PBEsol+SOC gives Rb2CrH5 (P4/mmm) (remark: not the ground state) a largest spin moment on one atom of 2.878 μB and a largest orbital moment on one atom, in size of 0.016 μB.
HSE06 gives neutral lead on the selenium site (next to 6 Sn) in Pb₃Sn₃S₄Se₂ (P3m1) (supercell of 36 atoms) a largest spin moment on one atom of 0.001 μB.
OFR2 predicts that an ultrathin sheet of MnPd₂O₆ (P3̄1m) (number of layers: 2) has a largest spin moment on one atom of 2.727 μB.
Experimentally, KUO3 (Pm-3m) has an ordered moment of 0.2 μB (for U, low-temperature neutron powder diffraction). r2SCAN gives perovskite KUO₃ a largest spin moment on one atom of 0.878 μB.
Experimentally, FeBO3 (R-3c) has an ordered moment of 4.7 μB (for Fe, 77 K). AM05 predicts that calcite-type FeBO₃ (R3̄c) has a largest spin moment on one atom of 3.779 μB.
r2SCAN predicts that Cs2MnSnTe4 (P-1) has a largest spin moment on one atom of 4.505 μB.
PBEsol predicts that a neutral missing molybdenum atom in KFeMo₂O₈ (P3̄) (supercell of 36 atoms) has a largest spin moment on one atom of 3.793 μB.
HSE03 gives LaFe₂AlO₆ (Imm2) a largest spin moment on one atom of 4.114 μB.
r2SCAN gives Se substituting for Cl in KO2Cl (Cmcm) (1 in 8) (remark: doubtful: the result may have an error that comes from the set-up or the analysis) a largest spin moment on one atom of 0.182 μB.
Measurements on Sr2FeO3 (phase not stated) find an ordered moment of 3.1 μB (for Fe). r2SCAN+rVV10 gives Sr2FeO3 (Immm) a largest spin moment on one atom of 3.468 μB.
WC predicts that Ca2RuCuO6 (R3) has a largest spin moment on one atom of 0.860 μB.
HSE06 gives palladium incorporated on the nickel sublattice (site 1 of 2) in kagome-staircase Ni₃V₂O₈ (sublattice concentration 1/6) a largest spin moment on one atom of 1.708 μB.
LDA predicts that Ba3MnGe2O8 (P-3m1) has a largest spin moment on one atom of 4.293 μB.
SOGGA11 gives tantalum incorporated on the molybdenum sublattice in wolframite-type NiMoO₄ (sublattice concentration 1/4) a largest spin moment on one atom of 1.504 μB.
LDA predicts that LaFe₃B₄O₁₂ (R32) (remark: not the ground state) has a largest spin moment on one atom of 4.191 μB.
vdW-DF-C09 predicts that a neutral Zn vacancy in SrZn2F6 (C2/m) (36-atom cell) has a largest spin moment on one atom of 0.222 μB.
When Ca3MnNiO6 (R-3c) is measured, the ordered moment is 2.2 μB (for Mn, neutron powder diffraction). r2SCAN predicts that Ca₃MnNiO₆ (R3̄c) (remark: not the ground state) has a largest spin moment on one atom of 2.580 μB.
HSEsol predicts that a (001) surface slab of MnO₂ (ca. 10 Å thick, outermost oxygen exchanged for selenium) has a largest spin moment on one atom of 3.236 μB.
PBEsol predicts that MnPd₄Al₅(110) (P4/mmm) (4.3 Å thick layer) has a largest spin moment on one atom of 3.275 μB.
HSE06 gives Fe₂Pd₈Ag(100) (C2/m) (6.6 Å thick layer) (remark: doubtful: the result may have an error that comes from the set-up or the analysis) a largest spin moment on one atom of 3.820 μB.
HSE06 gives MnZn₂N₃(100) (Cmc2₁) (14.1 Å thick layer) (remark: not the ground state) a largest spin moment on one atom of 1.978 μB.
LDA predicts that CsVSe₂(001) (C2/c) (5.3 Å thick layer) has a largest spin moment on one atom of 2.260 μB.
r2SCAN gives TaIrCoAl (R3m) a largest spin moment on one atom of 1.636 μB.
r2SCAN predicts that LiFeSn₂O₆ (C2/c) (remark: not the ground state) has a largest spin moment on one atom of 4.033 μB.